DFT (PBEsol) run on LiAc2FeO6 in Fm-3m, cubic, V_O× defect, calculated in a cell of 40 atoms (remark: not the ground state) finished: net spin magnetic moment per cell = 12 μ_B, largest on-site spin moment = 2.716 μ_B
DFT (PBEsol) run on RhAuSn2 in P-3m1, trigonal, Ni_Rh defect, 1 out of 9 finished: electronic DOS in a window of about ±0.4 eV centered on the Fermi energy = 0.458 states/eV per atom
r2SCAN meta-GGA run on RbNaMg2Bi2 in P4mm, tetragonal, V_Na× defect, calculated in a cell of 24 atoms finished: mean radial shift ⟨Δr⟩ of the defect's first neighbours (negative if inward) = -0.013 Å, maximum host-atom displacement = 0.077 Å
PET-OMat-S (machine-learned potential) run on Fe2CoNi4 in R3m, rhombohedral finished: elastic stiffness constant C44 = 57.32 GPa, Hill-averaged Poisson ratio = 0.314, v_L (polycrystal) = 5.500 km s⁻¹, S-wave velocity of the polycrystalline material = 2.863 km s⁻¹, Debye characteristic temperature from elastic data = 428.6 K
PET-OMat-S (machine-learned potential) run on La8Rh3Co in R-3m, rhombohedral, Zr_La defect (next to 3 Rh), 1 out of 16 finished: substitutional energy = 0.75 eV
DFT (PBEsol) run on Tl3OAt in P63/mmc, hexagonal finished: lowest zone-center optical phonon frequency (negative if imaginary) = 22.36 1/cm
SCAN+rVV10 run on ordered Sc0.5In0.5N in C2/c, monoclinic, Si_N defect (next to 3 In and 3 Sc), 1 out of 16 finished: calculated maximum bandgap in the neighbourhood of the Fermi energy = 0.412 eV, calculated energy gap between occupied and unoccupied states = 0.000 eV
HSE03 run on SrMg4Zn in Pmma, orthorhombic finished: electronic DOS in a window of about ±0.4 eV centered on the Fermi energy = 0.427 states/eV per atom
optB88-vdW run on Mg4PtSi2 in R-3m, rhombohedral, (11-20) face, 4.4 Å thick film finished: vacuum work function = 3.40 eV
r2SCAN meta-GGA run on MnCu2Zn6 in C2/m, (100) surface, 10.5 Å film (remark: not the ground state) finished: mean nearest-neighbour distance = 2.579 Å, slab thickness d between the centres of the outermost atoms = 9.751 Å, min. internuclear distance = 2.529 Å
PET-MAD-S 1.6 (machine-learned potential) run on Ag5Cu4 in Fmmm finished: bulk modulus B = 101 GPa
HSE06 hybrid DFT run on NbVMn2 in P4/mmm, tetragonal (remark: doubtful: it includes the strain energy of another functional's geometry) finished: formation energy from the elements = 0.53 eV per atom
DFT (PBEsol) run on Ba3InO in Pm-3m, N substituting for O, 25% N finished: electronic DOS in a window of about ±0.4 eV centered on the Fermi energy = 0.781 states/eV per atom
AM05 run on Sc3Si5 in P31m, neutral Si-on-Sc antisite, 24-atom cell (remark: doubtful: the average over energy may be far from the value at the Fermi level itself, and can even change the other way) finished: electronic DOS in a window of about ±0.4 eV centered on the Fermi energy = 0.361 states/eV per atom
DFT (PBEsol) run on Nb6Cu7 in R-3m, rhombohedral, (10-11) face, 8.4 Å thick film finished: electronic DOS in a window of about ±0.2 eV centered on the Fermi energy = 0.920 states/eV per atom
rev-vdW-DF2 run on lime (CaO), Pd_Ca defect, 1 out of 16 finished: calculated maximum bandgap in the neighbourhood of the Fermi energy = 1.934 eV, calculated energy gap between occupied and unoccupied states = 0.603 eV [experimental value: undoped CaO (Fm-3m): band gap = 7.0 eV]